compound & space group & case & measured & functional & remark & volume [Å³ per atom] \\
\hline
Al7As4Sb3 & R3m & - & - & DFT (r2SCAN) & - & 26 \\
TlSbF₄ & No. 5 & - & TlSbF4 (P21/c): volume = 18.04 Å³/atom (diffraction) & SevenNet-l3i5 (machine-learned potential) & doubtful: it relaxed to a cell whose proportions differ from the given one's by over 8% & 22 \\
SrZn2GaGe & Imm2 & - & - & DFT (r2SCAN) & - & 20 \\
TiSi3C4 & Amm2 & -2% biaxial strain in the (001) plane & - & DFT (r2SCAN) & - & 11 \\
AlVTa & No. 74 & - & - & r²SCAN+SOC & - & 15 \\
MgYRh4 & F-43m & - & - & PET-OMAD-S (machine-learned potential) & - & 16 \\
Lu2ScInN4 & P4/mmm & - & - & PET-MAD-S 1.6 (machine-learned potential) & - & 13 \\
In₂ZnNi₆Sc₃ & No. 71 & - & - & DFT (r2SCAN) & - & 15 \\
Ti2Rh & Fd-3m & - & - & PET-OMat-S (machine-learned potential) & - & 15 \\
ordered HgS₀.₅Se₀.₅ & No. 31 & - & - & DFT-PBEsol & - & 27 \\
ZrWTa₂C₄ & No. 65 & - & - & DFT (r2SCAN) & - & 11 \\
antiperovskite La3InO & Pm-3m & - & - & DFT (LDA) & - & 25 \\
RhCu2Ga & P4/mmm & +3% uniaxial strain along [110] & - & OFR2 & - & 13 \\
ordered Cd₀.₂₅Hg₀.₇₅O & No. 6 & - & - & r²SCAN+D3(BJ) & - & 15 \\
SnSr₆GeNF & No. 216 & - & - & hybrid DFT (HSE06) & - & 28 \\
ordered Sn₀.₂₅Ge₀.₃₇₅Si₀.₃₇₅ & No. 6 & - & - & N12 & - & 24 \\
SnCdSe & No. 156 & - & - & MS-PBEl & - & 26 \\
chalcopyrite AgAlS2 & I-42d & - & volume = 20.80 Å³/atom (diffraction) & DFT-PBEsol & - & 21 \\
tetragonal SiS2 & I-42d & - & volume = 21.34 Å³/atom (diffraction) & DFT (LDA) & - & 21 \\
macedonite (TiPbO₃) & - & - & volume = 12.62 Å³/atom (298 K, diffraction) & DFT-PBEsol & - & 13 \\
CsCl-type HgLi & No. 221 & - & volume = 17.76 Å³/atom (diffraction) & DFT (r2SCAN) & - & 18 \\
Ca₃SeC₃ & No. 187 & - & - & hybrid DFT (HSE06) & - & 19 \\
Zn₂Mg₃S₃Se₂ & No. 160 & under uniaxial strain of -1.5% in the [1-100] direction & - & SevenNet-0 (machine-learned potential) & - & 23 \\
HgN₂ & No. 12 & - & - & rev-vdW-DF2 & - & 26 \\
GeSiCSn & No. 156 & at p = 5 GPa & - & DFT (r2SCAN) & - & 18 \\
AlAsO₄ & No. 82 & (001) plane strained biaxially by +3% & unstrained AlAsO4 (P3121): volume = 13.68 Å³/atom (diffraction) & hybrid DFT (HSE06) & - & 18 \\
InAl6Sb3As4 & C2/m & at 8 GPa & - & r²SCAN+SOC & - & 19 \\
Cu₃RbS₂ & No. 12 & - & - & r²SCAN0 & - & 19 \\
HgCu₂GeSSe₃ & No. 8 & at p = 2 GPa & - & DFT (LDA) & - & 21 \\
wurtzite BN & - & - & BN (F-43m): volume = 5.91 Å³/atom (diffraction) & DFT-PBEsol & - & 6 \\
ZnIn2Te4 & I-4 & - & - & rev-vdW-DF2 & - & 35 \\
IrO3 & P6322 & - & - & DFT (r2SCAN) & - & 10 \\